GGA-PBEsol predicts that LaTi2TaO8 [I-4m2] has a bulk elastic modulus of 183 GPa.
HSE predicts that KCaBr3 [R-3] has a unit cell dimension a of 7.659 angstrom, a c of 21.85 angstrom, a density ρ of 2.862 g/cm³, a ⟨d_NN⟩ of 2.978 angstrom and a Br–neighbour distance averaged over the 4 closest atoms of 3.126 angstrom.
GGA-PBEsol predicts that MgTa2O6 (magnesium tantalate) [Amm2] has an average volume per atom of 17.1 Å³/atom. Experimentally, MgTa2O6 (P42/mnm) has a volume of 11.38 Å³/atom (diffraction).
r2SCAN+D4 gives ordered Mg0.25Cd0.75F2 [Immm] a lowest zone-center optical phonon frequency (negative if imaginary) of 14.28 cm-1, a mean electronic dielectric constant ε_∞ of 2.317 and a directionally averaged long-wavelength refractive index of 1.522.
r²SCAN predicts that Au2GeSSe2 [Cmc2_1] has a computed VBM–CBM gap of 1.11 eV.
PET-OMAD-S (machine-learned potential) predicts that Ti6In2N [Fm-3m] has a polycrystalline P-wave velocity of 5.531 km s⁻¹, a polycrystalline transverse sound velocity of 2.806 km s⁻¹ and a Debye characteristic temperature from elastic data of 374.2 K.
GGA-PBEsol predicts that rock salt gallium nitride has an average volume per atom of 9.4 Å³/atom. When GaN (P63mc) is measured, the volume is 11.52 Å³/atom (diffraction).
r²SCAN predicts that Si2N2O [Cmc21] (-1.5% uniaxial strain along [001]) (remark: without LO-TO splitting) has a highest optical phonon frequency at Γ of 1086 cm-1.
HSE gives GaAl2P3 [P3m1] ((0001) plane strained biaxially by -2.4%) a computed VBM–CBM gap of 2.01 eV.
WC gives InAl2As3 [Imm2] ((001) plane strained biaxially by -3.6%) a computed lowest direct bandgap of 1.059 eV.
GGA-PBEsol gives NaRhSe2 [P-3m1] a formation energy of -0.71 eV/atom.
SevenNet-l3i5 (machine-learned potential) gives Ti4Cr [I4/m] a VRH shear modulus G of 7.25 GPa, a Hill-averaged Young's modulus of 21.27 GPa, an elastic stiffness constant C11 of 131.2 GPa, an elastic stiffness constant C12 of 101.3 GPa, an elastic stiffness constant C13 of 90.84 GPa and an elastic stiffness constant C33 of 147.3 GPa.
revPBE0 predicts that HgZn2CdTe4 [Pm] has an average volume per atom of 32.6 Å³/atom.
HISS gives ordered CdSe0.5S0.5 [P3m1] (1/1 superlattice) a computed VBM–CBM gap of 2.11 eV.
PET-OMat-S (machine-learned potential) gives Sc4AlGa3 [Cm] a bulk elastic modulus of 64 GPa.
PET-OMAD-S+D3(BJ) (machine-learned potential) predicts that Ag2CdSnTe4 [I-42m] has an elastic stiffness constant C44 of 17.52 GPa, a ν (Hill average) of 0.384, a polycrystalline P-wave velocity of 3.232 km s⁻¹, a polycrystalline transverse sound velocity of 1.404 km s⁻¹ and a Debye characteristic temperature from elastic data of 149.2 K.